With PBEsol, we obtain for TiNb4N5 (titanium niobium nitride) (Immm) a computed energy band gap of 0.00 eV.
With r2SCAN, we obtain for BaCaTi2O6 (Pm) a computed energy band gap of 2.58 eV.
Calculations on BaSrTi2O6 (barium strontium titanium oxide) (I4mm) ((001) in-plane biaxial strain of +1.2%) with PBEsol yield a computed energy band gap of 1.78 eV. Experimentally, Ba0.5Sr0.5TiO3 (alloy, Pm-3m) has an optical gap of 3.96 eV (film).
Calculations on TiAsCl (P3m1) with LDA yield a computed energy band gap of 0.39 eV.
With HSE06@PBE, we obtain for SnGe2SiO8 (Pmmm) (-2% uniaxial strain along [010]) a computed energy band gap of 3.11 eV.
With r2SCAN, we obtain for SnGeTe2 (Pmn21) a computed energy band gap of 0.32 eV.
With TPSS, we obtain for rutile TiO2 (P42/mnm) a computed energy band gap of 1.91 eV. In experiments on it, the band gap is 2.9 eV (rutile, indirect).
Calculations on Al5GaN6 (aluminum gallium nitride) (P31m) (-1.5% uniaxial deformation along [0001]) with HSE06@PBE yield a computed energy band gap of 5.12 eV.
Calculations on AlBN2 (P3m1) ((0001) in-plane biaxial strain of -0.8%) with SCAN yield a computed energy band gap of 4.74 eV.
Calculations on LiAgSe (lithium silver selenide) (P4/nmm) ((001) in-plane biaxial strain of -2%) with PBE yield a computed energy band gap of 0.39 eV.
Calculations on a sheet of PdBr2 (palladium bromide) (in the NiBr2 lattice) with LDA yield a computed energy band gap of 0.00 eV.
With PBE0, we obtain for α-GeTe (under 1.5 GPa pressure) a computed energy band gap of 1.11 eV. Experiment gives GeTe (distorted rock salt, R3m) at ambient pressure a band gap of 0.6 eV.
Calculations on intermetallic AuAg9InSn (P4mm) (-2% uniaxial deformation along [001]) with r2SCAN yield a computed energy band gap of 0.00 eV.
Calculations on CdHgZn2Te4 (P3m1) with LAK yield a computed energy band gap of 0.91 eV.
Calculations on W2TeO9 (Cmmm) (under +1.5% shear between [001] and [010]) with PBE yield a computed energy band gap of 0.61 eV.
Calculations on Ge3Si5C4 (P3m1) (under 4.5 GPa pressure) with PBE yield a computed energy band gap of 0.00 eV.